Calculated properties

compound & symmetry & theory & volume [Å³ per atom] & experiment \\
\hline
monoclinic HfS$_6$Zr & Pm & LDA & 19.3 & - \\
tetragonal Ba$_3$Pb$_2$S$_2$Sr$_3$ & P$\bar{4}$m2 & SevenNet-0 (machine-learned potential) & 38.1 & - \\
monoclinic Ga$_6$S$_5$Se & Cm & PBE+D3(BJ) & 22.3 & - \\
cubic Li$_2$S & - & PBE & 15.6 & volume 15.62 Å³/atom (diffraction) \\
Sc3SnC & Pm-3m & PET-OMat-S (machine-learned potential) & 18.7 & - \\
tetragonal MgO$_2$Zn & P4/mmm & PBEsol+D3(BJ) & 9.4 & - \\
orthorhombic Fe$_4$Ni & Fmmm & SevenNet-0 (machine-learned potential) & 11.4 & - \\
CaCu5-type Cu$_5$La & P6/mmm & PBEsol & 15.3 & - \\